r2SCAN+D3(BJ)-ATM run on Sr2YTaO6 [P21/c], (010) surface, 8.8 Å film finished: computed smallest direct gap = 4.001 eV [lab value: bulk Sr2YTaO6 (P21/c): band gap = 4.7 eV (powder, diffuse reflectance)]
PET-MAD-S 1.6 (machine-learned potential) run on wurtsalt ZnZrN2 finished: volume = 12.2 Å³/atom
LDA (VWN) run on HfTiAs [I4/mmm] finished: density of states within about 0.4 eV of the Fermi level = 0.570 states/eV per atom
PBEsol run on Sc2CuGa2 intermetallic [C2/m], (010)-oriented surface, d_slab = 6.2 Å finished: work function = 4.09 eV
r2SCAN run on HgSbAs [P3m1] finished: lattice constant a = 3.991 Å, lattice constant c = 5.963 Å, density = 8.019 g/cm³, mean distance to the nearest neighbour = 2.873 Å, shortest distance between two atoms = 2.731 Å
PBEsol run on Ga4BP4Sb(11-20) slab [R3m], d_slab = 7.6 Å finished: ionization potential = 4.82 eV
PBEsol run on CsHF [C2/m] finished: lattice constant a = 5.834 Å, lattice constant b = 5.834 Å, lattice constant c = 8.523 Å
r2SCAN+SOC run on Mg4IrCu intermetallic [I422], Pb_{Mg} defect, 1/32 substitution finished: density of states within about 0.4 eV of the Fermi level = 0.292 states/eV per atom